{"compound": "2H-MoSe2", "space_group": "P63/mmc", "method": "DFT-HSE06", "calculated lowest direct bandgap [eV]": 1.91, "calculated energy gap including spin-orbit interaction [eV]": 1.39, "expt.": "smallest direct gap = 1.42 eV (bulk), band gap = 1.08 eV (2H, 300 K, photocurrent spectroscopy)"}